- PbAu2CO in Amm2, using the Au2GeCO cell parameters: DFT-PBEsol average nearest-neighbor distance 2.025 angstrom, mean distance d_avg of the 9 nearest atoms from the Pb site 2.876 angstrom
- CaSrNCl in R3m, (0001) in-plane biaxial strain of +3.6%: DFT-PBE minimum optical phonon frequency ω_min at the Γ point (imaginary modes negative) 99.71 1/cm, direction-averaged optical dielectric constant 4.658
- B1 PbSe: MACE-MPA-0 (machine-learned potential) (remark: without LO-TO splitting) highest Γ-point phonon frequency 41 1/cm; vs observed: zone-centre TO phonon 44 cm⁻¹ (300 K)
- C14 Ni3W2Si, -1.5% [0001] uniaxial strain, lateral dimensions fixed: DFT-PBE average nearest-neighbor distance 2.447 angstrom, shortest Si–X distance (X in the first shell) 2.323 angstrom, distance from silicon to the furthest atom in its first coordination sphere 2.323 angstrom
- cubic perovskite ZrBaO3: GW (G0W0 from PBEsol) theoretical E_gap 4.8 eV; vs observed: band gap 5.02 eV (powder, diffuse reflectance)
- rock-salt TaC: DFT-PBEsol mean atomic volume 11 Å³/atom; vs observed: volume 11.04 Å³/atom (diffraction)
- Ni3Cu2SnO8 in P63mc: DFT (r2SCAN) theoretical E_CBM − E_VBM over the mesh k-points only (may exceed the true E_g, taken as 0 if below 0.1 eV) 0.00 eV
- Rh3Si2 in P-3m1, (0001) in-plane biaxial strain of +1%: WC electronic DOS in a window of about ±0.2 eV centered on the Fermi energy 0.242 states/eV per atom